DFT results

Lu2In2SeS5 (space group Cm, no. 8); rev-vdW-DF2; average volume per atom: 25.2 Å3/atom
ScInPbCl6 (space group P312, no. 149), uniaxial strain ∥ [0001]: +0.5%; OFR2; average volume per atom: 30.2 Å3/atom
Hf2NbGeO8 (space group Cmmm); MACE-MPA-0 (machine-learned potential); average volume per atom: 12.0 Å3/atom
Co2NiAl5 (space group I4mm, no. 107), uniaxial strain ∥ [100]: -2.4%; DFT (r2SCAN); average volume per atom: 12.3 Å3/atom
Ti2SiWC4 (space group P3m1); hybrid DFT (HSE06); average volume per atom: 12.2 Å3/atom
Fe2AgIn3 (space group P4/mmm, no. 123); hybrid DFT (HSE06) (remark: doubtful: it relaxed to a cell whose proportions differ from the given one's by over 8%); average volume per atom: 18.8 Å3/atom
Sc2Pb (space group P4/nmm); PET-MAD-S 1.6 (machine-learned potential); average volume per atom: 24.5 Å3/atom
LaMn2Sn2 (space group I4/mmm); DFT-PBEsol; average volume per atom: 22.1 Å3/atom
Ca3SiO (space group Imma, no. 74), (010) in-plane biaxial strain of -3%; GAM; average volume per atom: 20.1 Å3/atom; vs experiment: unstrained Ca3SiO (Pnma): volume = 20.98 Å³/atom (diffraction)
ordered Cd0.25Mg0.75O (space group R-3m, no. 166); DFT-PBEsol; average volume per atom: 10.3 Å3/atom
Ba2SrTi3O9 (space group Amm2, no. 38), (010) in-plane biaxial strain of -4.5%; rigid-ion Morse (force field) (remark: doubtful); average volume per atom: 11.8 Å3/atom
Ba2Ag4In3Ga (space group P-4m2), +0.5% uniaxial strain along [110]; MACE-MPA-0 (machine-learned potential); average volume per atom: 27.3 Å3/atom
TaRhCoHg (space group I-4m2, no. 119); BEEF-vdW; average volume per atom: 15.6 Å3/atom
Pb5S2SeTe2 (space group I4mm, no. 107), pressure: 4 GPa; PET-OMAD-S (machine-learned potential); average volume per atom: 27.5 Å3/atom
Y6In2O (space group Fm-3m, no. 225); LAK; average volume per atom: 26.5 Å3/atom
Ga2Sb2Se3Te3 (space group P2/m, no. 10); rVV10; average volume per atom: 28.6 Å3/atom